formula & space group & system & experimental value & method & remark & result \\
\hline
Ho1 Pt2 & No. 227 & - & - & PET-OMat (a learned potential that was trained on PBE), at its own relaxed structure and not DFT's & - & formation energy per atom -1.12 eV per atom \\
Sr2(VO)3(SeO3)5 & Pnma & on the r2SCAN+U structure & - & r2SCANh & - & calculated energy gap 3.24 eV \\
beta-MnS & No. 216 & - & volume = 21.95 Å³/atom (diffraction) & HSEsol & - & cell volume per atom 21.4 A^3/atom \\
CdSiP2 & I-42d & on the r2SCAN structure & smallest direct gap = 2.75 eV (chalcopyrite, 300 K, electroreflectance) & HISS & - & calculated Eg^dir 2.27 eV \\
alpha-Na3SbS4 & - & - & volume = 23.39 Å³/atom (diffraction) & MS2 & - & cell volume per atom 23.0 A^3/atom \\
double perovskite Ca2AlTaO6 & - & - & - & r2SCAN+D3 & - & formation energy per atom -3.42 eV per atom \\
alpha-YAl3 & - & - & formation enthalpy = -186 kJ/mol (give or take 0.019, at 298 K, by high-temperature Calvet calorimetry) & vdW-DF-cx & - & formation energy per atom -0.46 eV per atom \\
hcp Cd & - & - & shear modulus = 24.5 GPa (293 K), Young's modulus = 55 GPa (298 K), Poisson's ratio = 0.3 (hexagonal, polycrystal), C11 = 121.2 GPa (single crystal), C12 = 39.8 GPa (hexagonal, single crystal, 293 K, isothermal), C13 = 40 GPa (single crystal) & PBE+D3 & - & isotropic shear modulus 19.6 GPa; isotropic modulus of elasticity E 52.4 GPa; polycrystalline Poisson's ratio ν 0.340; elastic modulus C11 100 GPa; elastic modulus C12 47.8 GPa; elastic modulus C13 41.7 GPa \\
Eu1 Ga2 Se4 & No. 70 & - & - & r2SCAN & - & m_spin(Eu) 6.91 μ_B \\
Co1 P1 S3 & No. 12 & - & ordered moment = 3.5 μB (monoclinic layered, single crystal, for Co, 10 K, single-crystal neutron diffraction) & r2SCAN+rVV10 & - & m_spin(Co) 2.44 μ_B \\
Ge1 In2 Na2 S6 & No. 9 & geometry from r2SCAN plus rVV10 nonlocal correlation & band gap = 3.17 eV (powder, 298 K, UV-vis diffuse reflectance) & an optimally tuned hybrid with spin-orbit coupling & - & calculated Eg^dir 4.22 eV \\
tetragonal BiOCl & P4/nmm & - & - & revPBE & it relaxed far from the starting structure; the highest polar mode's & TO phonon wavenumber at the Brillouin zone centre 484 cm⁻¹ \\
BiTeI & P3m1 & - & - & revPBE+D3 & of the electrons alone, at long wavelengths & RI 3.67; birefringence 0.577 \\
L12 Cu3Au & - & - & Debye temperature = 284 K & BLYP & - & longitudinal wave velocity vl 3.69 km/s; shear-wave speed 1.62 km/s; TD 222 K \\
matlockite-type BaClF & - & - & - & HSE06 & - & formation energy per atom -3.46 eV per atom \\
In2 Te4 Zn1 & No. 82 & - & band gap = 1.4 eV (indirect, photoconductivity) & r2SCAN0 & - & calculated energy gap 2.63 eV \\